Calculated properties

## Al2NP in P3m1, -0.8% isotropic strain within the (11-20) plane
PET-OMat-S (machine-learned potential) results
atomic volume: 15 Å³ per atom

## InFeVBr6 in P312
DFT (PBEsol) results
remark: not the ground state
atomic volume: 29 Å³ per atom

## MgZn2O3 in P3m1, +1.5% isotropic strain within the (0001) plane
r2SCAN meta-GGA results
atomic volume: 12 Å³ per atom

## TiZr2Al in I4/mmm
r2SCAN+SOC results
atomic volume: 20 Å³ per atom

## Sc2ZnO4 in R3m, under 8 GPa
DFT (PBEsol) results
atomic volume: 12 Å³ per atom

## BeCdO2 in Pmn2_1
M06-SX results
atomic volume: 10 Å³ per atom

## MgYAg2 in P4/mmm
DFT (PBEsol) results
atomic volume: 20 Å³ per atom

## Co2Al2Si in P-3m1, +2% axial strain in the [0001] direction
MACE-MPA-0 (machine-learned potential) results
atomic volume: 13 Å³ per atom

## CoMnCr4Se8 in F-43m
HSE06 hybrid DFT results
remark: not the ground state
atomic volume: 21 Å³ per atom

## KLaS2 in R-3m, -3% uniaxial strain along [1-100]
SOGGA results
atomic volume: 28 Å³ per atom
expt.: unstrained KLaS2 (R-3m): volume = 28.79 Å³/atom (300 K, diffraction)

## magnesium orthosilicate in I-42d, under 3 GPa
r2SCAN meta-GGA results
atomic volume: 11 Å³ per atom
expt.: Mg2SiO4 (Pnma) at ambient pressure: volume = 10.37 Å³/atom (298 K, diffraction)

## ZrTiAg in I4mm, -1% axial strain in the [100] direction
DFT (PBEsol) results
atomic volume: 18 Å³ per atom

## In5N2PAs2 in R3m
PET-OMat-S (machine-learned potential) results
atomic volume: 23 Å³ per atom

## BeCd3Te4 in Cm
r2SCAN meta-GGA results
atomic volume: 32 Å³ per atom

## In3GaN3Sb in Pmm2
DFT (PBEsol) results
atomic volume: 18 Å³ per atom

## Ba2SrO3 in Cmcm, under 3 GPa
DFT (PBEsol) results
atomic volume: 18 Å³ per atom

## Cs2SeI4 in I4/mmm, -2.4% isotropic strain within the (001) plane
optB88-vdW results
atomic volume: 50 Å³ per atom

## half-Heusler HfRuSb
vdW-DF2 results
atomic volume: 23 Å³ per atom

## MgCu4Sn in F-43m, -2% isotropic strain within the (001) plane
HSE06 hybrid DFT results
atomic volume: 14 Å³ per atom

## B1 zinc telluride
MACE-MPA-0 (machine-learned potential) results
atomic volume: 24 Å³ per atom
expt.: ZnTe (F-43m): volume = 28.22 Å³/atom (diffraction)

## CuGa3As2Te2 in P-4m2
BEEF-vdW results
atomic volume: 27 Å³ per atom

## CaLa2CrO6 in R-3
MACE-MPA-0 (machine-learned potential) results
atomic volume: 14 Å³ per atom

## In4SbBi3 in P-43m
HSE06 hybrid DFT results
atomic volume: 38 Å³ per atom

## La2Se2S in R-3m
HSE06+D3(BJ) results
atomic volume: 30 Å³ per atom

## TaTi3Sb2P2 in P3m1
optB86b-vdW results
atomic volume: 18 Å³ per atom

## Sc8CoIr in P-1
r2SCAN meta-GGA results
atomic volume: 21 Å³ per atom

## Sr2Ca4Te3Se3 in C2/m
DFT (PBEsol) results
atomic volume: 30 Å³ per atom

## BaRuAs in P4/nmm
HSE06 hybrid DFT results
atomic volume: 29 Å³ per atom

## YSbS3 in P2_1/m
r2SCAN meta-GGA results
atomic volume: 23 Å³ per atom

## gallium nitride in Cmc2_1
r2SCAN meta-GGA results
atomic volume: 11 Å³ per atom
expt.: GaN (P63mc): volume = 11.52 Å³/atom (diffraction)

## Ti2HgI2Br2 in C2/m
HSE06 hybrid DFT results
remark: doubtful: it relaxed to a cell whose proportions differ from the given one's by over 8%
atomic volume: 34 Å³ per atom

## BaGa4 in I4/mmm
vdW-DF results
atomic volume: 25 Å³ per atom
expt.: volume = 22.48 Å³/atom (diffraction)